* trigonal Cd3HgZn2Te6 (#156), at p = 1.5 GPa: HISS+SOC calculated smallest direct gap 1.204 eV
* trigonal HfPtS4 (#164): r2SCAN+rVV10 calculated smallest direct gap 1.585 eV
* tetragonal GaAl3N4 (#115), (001)-plane biaxial strain: -3.6%, cell clamped out of plane: GGA-PBEsol calculated smallest direct gap 3.343 eV [measured: GaAl3N4 (alloy, P63mc): band gap 5.2 eV (film, doped, 295 K, photoluminescence)]
* tetragonal TlInCd2F4Cl2 (#107), at p = 4 GPa: r2SCAN-L calculated smallest direct gap 2.650 eV